Computed values

compound	space group	system	method	theoretical energy gap [eV]	expt.
TaScLuLiO₆	Pm, #6	-	an optimally tuned hybrid with spin-orbit coupling	6.5	-
CuCsF₄	I4/mcm, #140	-	PBE0	5.1	-
TiAu₂Cu₂O₄	P2₁, #4	-	r2SCAN+U	0.0	-
Be₃Sc₂C₃	P6₃/mmc, #194	-	hybrid DFT (HSE06)	0.5	-
HfGaSbO₆	P2₁/c, #14	-	r2SCAN+rVV10	3.4	-
Nb₂RhO₇	Pnma, #62	-	r2SCAN+rVV10	0.1	-
AlIn₂As₃	Cmc2₁, #36	-	G0W0 with spin-orbit coupling	1.3	-
Cu2Au4O3	P-4m2	-	DFT (r2SCAN)	0.0	-
AlGe₄	Cmmm, #65	-	DFT (r2SCAN)	0.0	-
Cu₄KAsTe	R3m, #160	-	HSE06+D3	0.0	-
Sc₂CdS₄	Cmcm, #63	-	hybrid DFT (HSE06)	1.9	Sc2CdS4 (spinel, Fd-3m): optical gap = 2.3 eV (optical absorption)
LaRb₃F₆	P2₁/c, #14	-	PBE0	8.8	-
Ge3N4	R-3m	-	hybrid DFT (HSE06)	3.7	-
RhP	Pbca	-	r2SCAN+rVV10	0.0	RhP (phase not stated): band gap = 0 eV (a metal, no gap)
tetragonal Cu₂S	-	non-spin-polarized	r2SCAN+rVV10	0.9	Cu2S (P21/c): band gap = 1.2 eV (p-type)
NH₄CuF₃	Pna2₁, #33	-	hybrid DFT (HSE06)	4.5	-
Li2MnO2	I-42d	-	hybrid DFT (HSE06)	3.2	-
Cu₂AgSbS₄	I-42m, #121	-	hybrid DFT (HSE06)	0.7	-
FeCuAsI	P21/c	-	r2SCAN+rVV10	0.0	-
WIr₂O₆	P4₂/mnm, #136	-	hybrid DFT (HSE06)	0.7	-
Ni7Mn8O24	P3	-	hybrid DFT (HSE06)	2.4	-
Ga2O3	C2/m	-	DD-RSH-CAM with spin-orbit coupling	5.7	Ga2O3 (monoclinic, C2/m): band gap = 4.9 eV
KSbS2	C2/c	-	DD-RSH-CAM with spin-orbit coupling	2.6	band gap = 1.67 eV (polycrystal, 300 K, database entry flagged as not calculated)
Mn₃V₂C₃	C2/m, #12	-	DFT (r2SCAN)	0.0	-